DFT results

LiZn [Pm3̄m] by PET-OMat-S (machine-learned potential) -> V/N 15 Å³/atom [measured: LiZn (Fd-3m): volume 15.14 Å³/atom (diffraction)]
YSc₂GaN₄ [P4mm] by DFT (PBE) -> formation energy from the elements -1.3 eV/atom
NiAs-type ScTe [P6₃/mmc] by r2SCAN meta-GGA -> density of states N(E) averaged over approximately E_F ± 0.2 eV 0.720 states/eV per atom, mean magnitude of the group velocity on the Fermi surface 3.274 10⁵ m/s
Zr₂STe₃ [P3̄m1], in the unit cell of Mo₂STe₃ by DFT-LDA (remark: doubtful) -> density of states N(E) averaged over approximately E_F ± 0.4 eV 0.881 states/eV per atom
Nb₅N₆ [P6₃/mcm], (112̄0) plane strained biaxially by +3%, remaining dimensions unchanged by PET-OMat-S (machine-learned potential) -> energy relative to the unstrained structure 38.03 meV per atom, average in-plane stress (tensile positive) 16.51 GPa
Cd₂HgS₂Se [P3m1] by MACE-MPA-0 (machine-learned potential) -> c44 11.25 GPa, Poisson's ratio (Voigt–Reuss–Hill average) 0.371, longitudinal wave speed c_L in a polycrystal 3.335 km/s, polycrystalline transverse sound velocity 1.509 km/s, Debye temperature from elastic constants 167.1 K
SnGe₂Se₃ [C2/m], ε_biax = +1.5% in the (010) plane by MACE-MPA-0 (machine-learned potential) -> energy relative to the unstrained structure 3.163 meV per atom, average in-plane stress (tensile positive) 1.353 GPa
InGaPAs [P3m1] by PET-OMAD-S (machine-learned potential) (remark: without LO-TO splitting) -> ω_max(Γ) 311 cm⁻¹